Cr2GaC MAX phase (P63/mmc) by DFT-r2SCAN → incompressibility 205 GPa; vs experimental value: bulk modulus = 188 GPa (powder, synchrotron XRD in a diamond anvil cell to 50 GPa)